Calculated properties

## fcc copper, (110) face, 7.6 Å film
PET-MAD-S 1.6 (machine-learned potential) results
surface energy γ: 1.86 J/m²
experimental value: Cu (Fm-3m): mean surface energy = 1.78 J/m²

## ZnHgSeTe (R3m, #160)
PBE+D3(BJ) results
calculated band gap: 0.00 eV

## Al6In3Zn (P1, #1)
LDA results
calculated band gap: 0.00 eV

## W4S5Se3 (P3m1, #156), molybdenum incorporated on the tungsten sublattice (site 2 of 4), 1 in 12
HSE06@PBE results
calculated maximum gap around the Fermi energy: 0.937 eV
calculated E_gap (HOMO-LUMO): 0.937 eV

## TiSnS4 (P-3m1, #164)
HSEsol results
calculated maximum gap around the Fermi energy: 1.132 eV
calculated E_gap (HOMO-LUMO): 1.132 eV

## KAuS (Cmcm), (100) surface, 12.5 Å film
r²SCAN+D4 results
calculated minimum vertical band gap: 2.440 eV

## boron nitride (P-6m2, #187)
optB88-vdW results
atomic volume: 9.0 Å³ per atom
experimental value: BN (F-43m): volume = 5.91 Å³/atom (diffraction)

## Ga5AlP2As4 (P1, #1)
GFN1-xTB (tight binding) results
Voigt–Reuss–Hill shear modulus: 29.94 GPa
Hill-averaged Young's modulus: 76.32 GPa
highest Γ-point phonon frequency of the simulation cell: 377.5 cm-1
energy relative to the composition-weighted average of Ga3PAs2 and Al3PAs2 in their Imm2 forms: -18.93 meV atom⁻¹
isotropic Poisson ratio (VRH): 0.274
empirical-model Hv: 4.521 GPa